First-principles data

SnSSe (I2_12_12_1, #24)
functional: MACE-MPA-0+D3(BJ) (machine-learned potential)
cell volume per atom: 28 Å^3/atom

SnPbSeTe (P4/mmm, #123), (001) biaxial strain, ε = -3%
functional: LDA
cell volume per atom: 27 Å^3/atom

B1 LaTe
functional: PBEsol
cell volume per atom: 33 Å^3/atom
measured: volume = 33.11 Å³/atom (diffraction)

TiVO4 (P-421m), -1% uniaxial strain along [001]
functional: PET-OMat-S (machine-learned potential)
cell volume per atom: 10 Å^3/atom

normal spinel SnMg2O4
functional: AM05
cell volume per atom: 12 Å^3/atom

zinc-blende CdSe (F-43m), -1% biaxial strain in the (001) plane
functional: bond-order (force field)
cell volume per atom: 27 Å^3/atom
measured: unstrained CdSe (P63mc): volume = 28.05 Å³/atom (diffraction)

HgAg2SiO4 (Pc, #7)
functional: SevenNet-l3i5 (machine-learned potential)
cell volume per atom: 15 Å^3/atom

WC-type NbN (P-6m2, #187), -1% strain applied along the [0001] axis
functional: PET-MAD-S 1.6 (machine-learned potential)
cell volume per atom: 11 Å^3/atom
measured: unstrained NbN (P-6m2): volume = 10.44 Å³/atom (diffraction)

HfZrO4 (P-4m2)
functional: MACE-MPA-0 (machine-learned potential)
cell volume per atom: 12 Å^3/atom

Fe4NiMgO8 (R3m, #160)
functional: rigid-ion Morse (force field)
cell volume per atom: 10 Å^3/atom

V10ZnSn7 (P-31m)
functional: PBE
cell volume per atom: 17 Å^3/atom

SnZrBa2O6 (P4/mmm, #123), (001) biaxial strain, ε = +2.4%
functional: LDA
cell volume per atom: 14 Å^3/atom

ZrAl2BaO6 (R32, #155), at 3 GPa
functional: rigid-ion Morse (force field)
cell volume per atom: 11 Å^3/atom

NbScO4 (P-4m2, #115), at 9 GPa
functional: PET-OMat-S (machine-learned potential)
cell volume per atom: 10 Å^3/atom

rhombohedral RbGeI3 (R3m, #160), (10-10) biaxial strain, ε = -3%
functional: vdW-DF-cx
cell volume per atom: 40 Å^3/atom
measured: unstrained RbGeI3 (Pm-3m): volume = 43.07 Å³/atom (diffraction)

Sn2CGe (P3m1, #156)
functional: PBEsol
cell volume per atom: 22 Å^3/atom

hexagonal close-packed Pd
functional: PBEsol
cell volume per atom: 15 Å^3/atom
measured: Pd (Fm-3m): volume = 14.75 Å³/atom (diffraction)

Cu3Co3Sb2 (P-4m2, #115)
functional: MACE-MPA-0 (machine-learned potential)
cell volume per atom: 14 Å^3/atom

211 MAX phase AlNb2C
functional: LDA
cell volume per atom: 14 Å^3/atom

Zn2MgO3 (C2/m, #12), (001) biaxial strain, ε = -0.75%
functional: PBEsol
cell volume per atom: 10 Å^3/atom

ordered Sn0.5Ge0.5 (Pmna, #53), (001) biaxial strain, ε = +1%
functional: PET-OMAD-S (machine-learned potential)
cell volume per atom: 29 Å^3/atom

VZr5N6 (C2/m, #12)
functional: optB88-vdW
cell volume per atom: 12 Å^3/atom

Pb2HfTiO6 (P4/mmm), at 5 GPa
functional: PBE
cell volume per atom: 13 Å^3/atom

CrZrN2 (P4/mmm, #123), (001) biaxial strain, ε = +1.5%
functional: PBE
cell volume per atom: 11 Å^3/atom